Computed values

At the PBEsol level, tetragonal Ba$_{2}$ZrTiO$_{6}$ in P4/mmm, No. 123 shows a theoretical band gap E$_{g}$ of 1.76 eV. In the lab, Ba2ZrTiO6 (alloy, Pm-3m) shows a band gap of 3.3 eV (diffuse reflectance).

At the SevenNet-l3i5 (machine-learned potential) level, tetragonal LiLaSn$_{2}$O$_{6}$ in I$\bar{4}$2m, No. 121 shows a formation energy per atom of -2.06 eV/atom.

At the PBEsol level, monoclinic Au$_{7}$Zn in P2/m, No. 10 (uniaxial strain ∥ [010]: +1.5%) shows a V/N of 16.7 Å³ per atom.

At the PBEsol level, B2 W$_{0.5}$Mo$_{0.5}$ (remark: without LO-TO splitting) shows a highest-frequency Γ mode without LO–TO splitting of 188 cm⁻¹.

According to PBEsol, orthorhombic Cu$_{4}$GeSiSb$_{4}$ in Amm2, No. 38 has a formation energy per atom of 0.28 eV/atom.

According to PBE, rhombohedral NaLuS$_{2}$ in R$\bar{3}$m, No. 166 has a V/N of 22.0 Å³ per atom. Measurements on it find a volume of 21.69 Å³/atom (300 K, diffraction).

According to LDA, cubic ZrIr$_{4}$Ag in F$\bar{4}$3m, No. 216 has a N(E) within ~0.2 eV of E$_{F}$ of 1.087 states/eV per atom.

At the PW91 level, rhombohedral CoNiSi$_{4}$ in R$\bar{3}$m, No. 166 (+3% (10$\bar{1}$0) biaxial strain) shows a N(E) within ~0.4 eV of E$_{F}$ of 0.247 states/eV per atom.

At the PBE0@PBE level, orthorhombic ordered Mg$_{0.5}$Zn$_{0.5}$O in Pmn2$_{1}$, No. 31 shows a theoretical band gap E$_{g}$ of 4.17 eV. Experimentally, Mg0.5Zn0.5O (alloy, P63mc) has a band gap of 4.5 eV (film).

At the GFN1-xTB (tight binding) level, WMoS4 in Pm (-0.5% biaxial strain in the (001) plane) shows a theoretical band gap E$_{g}$ of 1.52 eV. When unstrained WMoS4 (alloy, P63/mmc) is measured, the band gap is 1.4 eV (photoluminescence at ambient conditions).

At the PBE level, orthorhombic BaGe in Cmcm, No. 63 (uniaxial strain ∥ [001]: +2%) shows a DOS(E$_{F}$) of 0.304 states/eV per atom and a uniaxial normal stress (compression negative) of 1.006 GPa.

At the PBE+D3(BJ) level, monoclinic ordered HfS$_{1.2}$Se$_{0.8}$ in Cm, No. 8 (-1% (001) biaxial strain) shows a hole conductivity effective mass (directional harmonic mean) of 0.530 m_e, a strain energy of 2.402 meV/atom and a mean in-plane stress σ$_{∥}$ (positive = tensile) of -1.635 GPa.

At the MACE-MPA-0+D3(BJ) (machine-learned potential) level, trigonal TiSn$_{3}$Se$_{8}$ in P$\bar{3}$m1, No. 164 (uniaxial strain ∥ [1$\bar{1}$00]: +2%) shows a V/N of 25.0 Å³ per atom.

At the PBEsol level, monoclinic TiV$_{2}$NbO$_{8}$ in Pm, No. 6 shows a magnetization M of 0.21 Bohr magnetons per atom.

According to PBE, Ga2InN3 in P-3m1 has a V/N of 10.8 Å³ per atom.

At the LAK level, tetragonal MnNi$_{3}$Al$_{2}$ in I4/mmm, No. 139 (I4/mmm-ordered, unlike-pair fraction 56%) (remark: doubtful: it includes the strain energy of another functional's geometry) shows a ΔE relative to the P4/mmm configuration of -4.082 meV/atom.